Calculated properties

Rb2SiF2Cl4 [C2/m] / DFT (PBEsol) / V/N 24.6 Å³/atom
In3SbTe2 [Immm], at 2 GPa / PET-OMat-S (machine-learned potential) / V/N 29.1 Å³/atom
SnSi<sub>2</sub>Ge<sub>3</sub> [Cm], (001) biaxial strain, ε = +2% / PET-OMAD-S (machine-learned potential) / V/N 24.0 Å³/atom
ordered In<sub>0.625</sub>Al<sub>0.375</sub>As [R3m] / r2SCAN meta-GGA / V/N 26.3 Å³/atom
PtAg [Pm-3m] / LAK / V/N 17.7 Å³/atom
ZrVI<sub>6</sub> [P-31m], at a pressure of 4 GPa / HSE06+D3(BJ) (remark: not the ground state) / V/N 30.2 Å³/atom
KScSe<sub>2</sub> [R-3m] / r2SCAN meta-GGA / V/N 26.1 Å³/atom
L10 FePt [P4/mmm] / r2SCAN meta-GGA / V/N 13.9 Å³/atom; vs observed: volume 13.70 Å³/atom (diffraction)
ZrWCoSi2 [I-4m2], -1.5% biaxial strain in the (110) plane / r2SCAN meta-GGA / V/N 14.9 Å³/atom
ordered PbS<sub>0.4</sub>Se<sub>0.6</sub> [I4/mmm], (001) biaxial strain, ε = +1.5% / r2SCAN meta-GGA / V/N 29.1 Å³/atom
CoCu<sub>8</sub> [I4/mmm] / HISS / V/N 12.1 Å³/atom
GeSiCSn [R3m] / r2SCAN meta-GGA / V/N 18.5 Å³/atom
V2MoO8 [Cm] / r2SCAN meta-GGA / V/N 13.3 Å³/atom; vs observed: V2MoO8 (Cmm2): volume 13.18 Å³/atom (diffraction)
ordered In<sub>0.8</sub>Al<sub>0.2</sub>Sb<sub>0.6</sub>P<sub>0.4</sub> [Cm] / PET-OMAD-S (machine-learned potential) / V/N 29.4 Å³/atom
BeCd2ZnTe4 [R3m], +1% biaxial strain in the (0001) plane / MS0 / V/N 30.4 Å³/atom
CdIn2GeAs4 [I-42m] / PET-OMAD-S (machine-learned potential) / V/N 26.7 Å³/atom